{"formula": "K2V2Al2O7", "sg": "Cm", "xc": "PBE+U", "net spin moment [μB per atom]": 0.3}
{"formula": "silver dicyanamide (AgC₂N₃)", "sg": "Cmcm, orthorhombic", "case": "under uniaxial strain of +2% in the [001] direction", "xc": "LAK", "remark": "doubtful", "mh* (harmonic average over directions) [m0]": 1.234}
{"formula": "Y₂LuScS₆", "sg": "C2/m, monoclinic", "xc": "HSE06", "calculated energy gap [eV]": 1.4}
{"formula": "CsGdO₂", "sg": "P6₃/mmc, hexagonal", "xc": "PBEsol", "formation energy [eV atom⁻¹]": -2.7}
{"formula": "IrCoAl₂", "sg": "P4/mmm, tetragonal", "case": "(001)-plane biaxial strain: +3%, cell clamped out of plane", "xc": "LDA", "net spin moment [μB per atom]": 0.0}
{"formula": "CuHg₂AlSe₄", "sg": "Cm, monoclinic", "case": "under uniaxial strain of +2% in the [001] direction", "xc": "r2SCAN", "average volume per atom [Å^3/atom]": 26}
{"formula": "GeSi₅C₆", "sg": "P-4m2, tetragonal", "case": "lattice parameters set to SnSi₅C₆ values", "xc": "r2SCAN", "modulus of rigidity (Hill average) [GPa]": 183.0, "Young's modulus (Voigt–Reuss–Hill average) [GPa]": 407.8, "elastic stiffness constant C11 [GPa]": 451.2, "elastic stiffness constant C12 [GPa]": -6.96, "elastic stiffness constant C13 [GPa]": 85.09}
{"formula": "Lu2Pt2O7", "sg": "Fd-3m", "case": "-3.6% biaxial strain in the (111) plane", "xc": "r2SCAN", "unit-cell edge length a [Å]": 9.974, "crystallographic density Dx [g/cm³]": 11.44, "mean nearest-neighbor separation [Å]": 2.032, "d_min(O–first shell) [Å]": 1.982, "distance from O to its farthest first-shell neighbor [Å]": 2.212, "out-of-plane strain normal to (111) [%]": 3.056}
{"formula": "Sr₂Fe₄GeP₃", "sg": "Amm2, orthorhombic", "case": "strained +2.25% in shear between [100] and [010]", "xc": "PBEsol+DMFT", "largest paramagnetic-state d-shell local moment at long times [μB]": 0.247, "largest equal-time local magnetic moment of any d shell [μB]": 1.707, "quasiparticle mass enhancement": 1.365}
{"formula": "Sn3Ge5Se8", "sg": "Cm", "case": "Cm order with 25% unlike pairs", "xc": "r2SCAN+rVV10", "crystallographic density Dx [g/cm³]": 5.587, "mean nearest-neighbor separation [Å]": 2.598, "unit-cell edge length a [Å]": 9.059, "lattice parameter b [Å]": 7.865, "unit-cell parameter c [Å]": 11.27, "angle between the a and c axes of the conventional cell [°]": 90.25}
{"formula": "C₅H₉NO₃S", "sg": "P1, triclinic", "case": "at p = 3 GPa", "xc": "rVV10", "min. optical phonon freq. at Γ (imag. as negative) [cm-1]": 92.78}
{"formula": "HfPt₂Se₆", "sg": "C2/m, monoclinic", "xc": "HSE06", "calculated energy gap [eV]": 1.1}
{"formula": "Hf₃TiBi₂As₂", "sg": "P-3m1, trigonal", "case": "P-3m1 ordered phase, 0% dissimilar pairs", "xc": "r2SCAN", "electronic density of states near the Fermi level (within about 0.4 eV) [states/eV per atom]": 0.348, "energy relative to the P3m1 ordering [meV per atom]": 3.530}
{"formula": "CdZnSe2", "sg": "Pna21", "case": "on the lattice of CdZnS2", "experiment": "unstrained CdZnSe2 (alloy, F-43m): band gap 2.1 eV (experimental value quoted from Adachi's 2009 compilation)", "xc": "MS-B86bl", "calculated energy gap [eV]": 1.6}
{"formula": "Bi₄Se₃Te₃", "sg": "R3m, rhombohedral", "case": "under uniaxial strain of +2.4% in the [11-20] direction", "xc": "r2SCAN+D3(BJ)", "strain energy [meV per atom]": 3.257, "uniaxial stress (+ tensile, − compressive) [GPa]": 1.365}
{"formula": "PtNb2Se6", "sg": "C2/m", "case": "+1.6% biaxial strain in the (010) plane, other dimensions held", "xc": "r2SCAN+D3(BJ)", "electronic density of states near the Fermi level (within about 0.2 eV) [states/eV per atom]": 0.173, "strain energy [meV per atom]": 3.551, "mean in-plane normal stress in the tension-positive convention [GPa]": 1.706}